Crystal & Symmetry & Case & Method & Remark & Result & observed \\
\hline
rhombohedral Fe$_{3}$Y & No. 166 & (0001)-plane biaxial strain: -1.6% & DFT (PBE) & - & mean density of states in a window of roughly ±0.4 eV centred on E$_{F}$ 1.021 states/eV per atom; spin polarization near the Fermi level -15.86 %; highest spin magnetic moment among all atomic sites 2.193 μ_B; total energy per atom referenced to zero strain 4.924 meV per atom; direction-averaged in-plane stress σ$_{ip}$ (positive for tension) -3.227 GPa & unstrained Fe3Y (R-3m): ordered moment = 1.77 μB (polycrystal, for Fe, 2 K, mean over Fe sites) \\
triclinic GaGeO$_{7}$ScSi & No. 1 & (001)-plane biaxial strain: -1% & DFT (r2SCAN) & - & static ε$_{r}$ 11.0 & - \\
monoclinic Al$_{3}$Ga$_{2}$Sb$_{5}$ & No. 5 & - & DFT (PBEsol) & - & lowest optical phonon frequency at Γ (imaginary shown as negative) 67.70 cm⁻¹ & - \\
orthorhombic B$_{2}$FePd & No. 74 & - & DFT (PBEsol) & - & mean atomic volume 8.9 A^3/atom & - \\
GdFeO3-type bismuth nickelate & - & (001)-plane biaxial strain: +3%, cell clamped out of plane & DFT-LDA & - & mean nearest-neighbor separation 2.040 Å; minimum first-shell distance around Bi 2.325 Å; largest Bi–ligand distance in the first coordination shell 2.601 Å & - \\
cubic samarium monosulfide & No. 225 & -1% strain applied along the [110] axis & DFT (PBEsol) & - & mean atomic volume 22.9 A^3/atom & unstrained SmS (Fm-3m): volume = 23.15 Å³/atom (diffraction) \\
trigonal AlGa$_{5}$In$_{2}$P$_{8}$ & No. 156 & +2% strain applied along the [1$\bar{1}$00] axis & DFT (PBEsol) & - & computed band gap 0.50 eV & - \\
orthorhombic NiPdSi$_{2}$ & No. 31 & - & DFT-LDA & - & largest Si–ligand distance in the first coordination shell 2.690 Å & - \\
tetragonal AlNbO$_{8}$Si$_{2}$ & No. 119 & - & DFT (PBE) & - & heat of formation -2.63 eV/atom & - \\
tetragonal Bi$_{2}$O$_{6}$RuV & No. 123 & - & DFT (PBEsol) & - & mean atomic volume 11.8 A^3/atom & - \\
cubic SRO & - & - & vdW-DF-cx & not the ground state & mean density of states in a window of roughly ±0.2 eV centred on E$_{F}$ 0.565 states/eV per atom; spin polarization near the Fermi level 6.47 %; highest spin magnetic moment among all atomic sites 1.117 μ_B & SrRuO3 (perovskite, Pnma): ordered moment = 1.4 μB (for Ru, neutron diffraction) \\
monoclinic Pt$_{2}$SSe$_{3}$ & No. 12 & - & PW91 & doubtful: it includes the strain energy of another functional's geometry & heat of formation -0.35 eV/atom & - \\